Simulation summary

[r2SCAN+D3(BJ)] monoclinic Ga2MgSe2Te2 (#5), under biaxial strain of +2% in the (100) plane: static dielectric constant κ = 9.6
[PET-OMAD-S (machine-learned potential)] LaAgInGa2 (Imm2): mean atomic volume = 21.6 Å³/atom
[HSE06 hybrid DFT] trigonal W5Nb (#164): wavenumber of the lowest-lying optical phonon at the Brillouin zone centre (negative if imaginary) = 159.7 1/cm
[HISS] cubic Ba4O3F (#221): calculated band gap = 0.00 eV
[DFT (PBEsol)] orthorhombic MoTiSi2 (#25): mean atomic volume = 14.3 Å³/atom
[SevenNet-0 (machine-learned potential)] chalcopyrite ZnGeAs2 (I-42d): mean atomic volume = 23.5 Å³/atom; vs measured: volume 22.40 Å³/atom (diffraction)
[r2SCAN meta-GGA] tetragonal PoGa2S4 (#87), under biaxial strain of +1.2% in the (001) plane: calculated band gap = 2.03 eV
[r2SCAN meta-GGA] monoclinic LaO2 (#12): volumetric mass density = 6.119 g/cm^3, mean nearest-neighbour distance = 2.101 angstrom, lattice parameter along the a axis = 6.804 angstrom, unit-cell parameter b = 4.122 angstrom, unit cell dimension c = 6.676 angstrom, angle between the a and c axes of the conventional cell = 97.83 degrees
[r2SCAN meta-GGA] orthorhombic ordered Na0.5Rb0.5O (#44): mean atomic volume = 19.1 Å³/atom
[DFT (PBEsol)] hexagonal CuZn3 (#194): ρ(300 K) = 3.7 μΩ·cm
[r2SCAN meta-GGA] LiS (P-1): mean atomic volume = 17.9 Å³/atom
[PET-OMAD-S (machine-learned potential)] orthorhombic ordered AlP0.25As0.75 (#38): mean atomic volume = 22.3 Å³/atom
[MS0] monoclinic InAg2 (#15): mean atomic volume = 18.4 Å³/atom
[LAK] HfZrSnN (P-6m2): electronic density of states near the Fermi level (within about 0.2 eV) = 0.399 states/eV per atom
[DFT-LDA] orthorhombic CuIrHf (#63): electronic density of states near the Fermi level (within about 0.2 eV) = 0.532 states/eV per atom
[r2SCAN meta-GGA] orthorhombic MgCdBaTe3 (#63): calculated band gap = 1.34 eV
[optB88-vdW] orthorhombic TaSi (#71): electronic density of states near the Fermi level (within about 0.2 eV) = 0.208 states/eV per atom, Fermi-surface average of v_F = 3.591 10⁵ m/s
[HSE06 hybrid DFT] 3R-MoTe2 (#160): calculated band gap = 1.26 eV; vs measured: MoTe2 (2H, P63/mmc): band gap 1.0 eV (bulk, indirect)
[DFT (PBEsol)] trigonal Pt2Ir (#164) (remark: without LO-TO splitting): highest Γ-point phonon frequency = 176 1/cm
[HISS] orthorhombic Pb3CdS2Se2 (#25) (remark: doubtful): hole effective mass (harmonic mean over directions) = 0.126 m₀
[DFT (PBEsol)] tetragonal Sn2NiLaGe (#107): ΔH_f = -0.61 eV per atom
[DFT (PBEsol)] KLi2Cu3P2 (R-3m): mean atomic volume = 17.0 Å³/atom
[DD-RSH-CAM] tetragonal Al2GaBN4 (#82), under biaxial strain of -3% in the (001) plane, other dimensions fixed: calculated band gap = 5.19 eV
[MACE-MPA-0 (machine-learned potential)] tetragonal Li5PTe (#123): Hill-averaged shear modulus G_H = 27.07 GPa, polycrystalline Young's modulus (Hill) = 66.24 GPa, elastic modulus C11 = 88.94 GPa, elastic modulus C12 = -1.10 GPa, elastic modulus C13 = 28.78 GPa, elastic modulus C33 = 69.79 GPa
[DFT-LDA] Sr3ZnO4 (Cmmm) (remark: doubtful): hole effective mass (harmonic mean over directions) = 0.839 m₀
[r2SCAN meta-GGA] L21 GaCo2Ti: calculated band gap = 0.00 eV
[rev-vdW-DF2] monoclinic SbP5 (#8) (remark: doubtful: two programs disagree under rev-vdW-DF2): CBM effective mass = 0.35 m₀
[DFT-LDA] trigonal ordered Sn0.125Ge0.625Si0.25 (#156) (remark: doubtful: it includes the strain energy of another functional's geometry): ΔH_f = 0.06 eV per atom
[DSH] tetragonal YLiS2 (#141): calculated band gap = 3.52 eV
[r2SCAN meta-GGA] rhombohedral PbSn3Si (#160): wavenumber of the lowest-lying optical phonon at the Brillouin zone centre (negative if imaginary) = 22.10 1/cm
[PET-OMAD-S (machine-learned potential)] tetragonal TlRu2Sc3 (#123): wavenumber of the lowest-lying optical phonon at the Brillouin zone centre (negative if imaginary) = 66.69 1/cm
[HSE06 hybrid DFT] trigonal WMnBaO6 (#149): mean atomic volume = 14.4 Å³/atom